Computed values

Within rVV10, ZnN₆ (space group P2₁/c, No. 14) (+1% (100) biaxial strain) is found to have a volume of 14.1 Å³ per atom.
Within BLYP, ordered Mg₀.₂₅Zn₀.₇₅Te (space group P3m1, No. 156) is found to have a volume of 33.0 Å³ per atom.
In (space group R3̄m, No. 166) was studied in optPBE-vdW, where its volume equals 28.4 Å³ per atom. In the lab, In (I4/mmm) shows a volume of 25.49 Å³/atom (diffraction).
Within DFT-r2SCAN, Ba2Mg3Al (space group R-3m) is found to have a volume of 31.6 Å³ per atom. When Ba2Mg3Al (P63/mmc) is measured, the volume is 29.41 Å³/atom (293 K, diffraction).
Ga3AlPAs3 (space group P3m1) (-1% biaxial strain in the (0001) plane) was studied in DFT-HSE06, where its volume equals 21.9 Å³ per atom.
Within DFT-r2SCAN, MgHf₂Zr (space group P4mm, No. 99) is found to have a volume of 22.6 Å³ per atom.
Within EAM (force field), Mo₃Ni₂ (space group C2/m, No. 12) is found to have a volume of 14.3 Å³ per atom.
Within DFT-HSE06, Mo₅Ru₃ (space group Cmmm, No. 65) is found to have a volume of 14.7 Å³ per atom.
MnCr₂Se₄ (space group P1̄, No. 2) was studied in DFT-PBEsol, where its volume equals 18.5 Å³ per atom.
In₂SSe₂ (space group Cm, No. 8) was studied in DFT-r2SCAN, where its volume equals 28.9 Å³ per atom.
YGa (space group Cmcm, No. 63) was studied in PET-OMAD-S (machine-learned potential), where its volume equals 23.1 Å³ per atom. In experiments on it, the volume is 23.79 Å³/atom (diffraction).
TiCr2 (space group Fd-3m) (-1.5% biaxial strain in the (001) plane) was studied in OFR2, where its volume equals 12.8 Å³ per atom. In experiments on unstrained TiCr2 (P63/mmc), the volume is 14.05 Å³/atom (diffraction).
Within DFT-r2SCAN, NaHS (space group P2₁/m, No. 11) is found to have a volume of 17.0 Å³ per atom.
Within DFT-PBEsol, AlGaSbBi (space group I2₁2₁2₁, No. 24) is found to have a volume of 30.3 Å³ per atom.
Within AM05, FeIr₇ (space group Fm3̄m, No. 225) (remark: not the ground state) is found to have a volume of 13.7 Å³ per atom.
TiPSe (space group Immm, No. 71) was studied in HISS+SOC, where its volume equals 16.1 Å³ per atom.
Within DFT (LDA), Ga₂AlNSb₂ (space group I4̄m2, No. 119) is found to have a volume of 19.4 Å³ per atom.
Mg₂Hf₃Cu (space group P4/mmm, No. 123) was studied in DFT-PBEsol, where its volume equals 19.4 Å³ per atom.
Ba₂CuAgO₈ (space group P1, No. 1) was studied in DFT-PBEsol (remark: doubtful: it relaxed to a cell whose proportions differ from the given one's by over 8%), where its volume equals 14.9 Å³ per atom.
Ba₂Zn₄Bi₃P (space group C222, No. 21) (-1.5% (001) biaxial strain) was studied in DFT-HSE06, where its volume equals 26.0 Å³ per atom.
ZnNi2Si2 (space group I4/mmm) was studied in DFT-r2SCAN, where its volume equals 13.3 Å³ per atom.
Within DFT-PBEsol, ordered In₀.₆Ga₀.₄As₀.₈Sb₀.₂ (space group R3m, No. 160) (+1% (0001) biaxial strain) is found to have a volume of 27.6 Å³ per atom.
Within DFT-PBEsol, Rb2SnHg2Te4 (space group C2/m) is found to have a volume of 35.0 Å³ per atom.
Within DFT-r2SCAN, Zr8AgAuGa2 (space group P422) is found to have a volume of 20.8 Å³ per atom.
Within DFT-r2SCAN, ordered In₀.₅Ga₀.₅N (space group P2/m, No. 10) is found to have a volume of 11.1 Å³ per atom.
Within DFT-r2SCAN, vacancy-ordered double perovskite Cs₂TiCl₆ is found to have a volume of 30.5 Å³ per atom. When it is measured, the volume is 29.64 Å³/atom (diffraction).
Within DFT (LDA), ordered Zr₀.₅Ti₀.₅S₃ (space group Pm, No. 6) is found to have a volume of 18.3 Å³ per atom.
Within DFT-PBEsol, KHg₂AlS₄ (space group I222, No. 23) (P = 0.5 GPa) is found to have a volume of 24.7 Å³ per atom.
PtSn (space group P213) was studied in DFT-PBEsol, where its volume equals 19.5 Å³ per atom. Experiment gives PtSn (P63/mmc) a volume of 19.78 Å³/atom (diffraction).
Within DFT-PBEsol, Ba₅In (space group P4/mmm, No. 123) (-2.4% (100) biaxial strain) is found to have a volume of 49.1 Å³ per atom.
Within DFT-PBEsol, SrIBr (space group Pnma, No. 62) is found to have a volume of 32.1 Å³ per atom.
Within DFT-HSE06, CdGeTeO₆ (space group P312, No. 149) is found to have a volume of 12.0 Å³ per atom.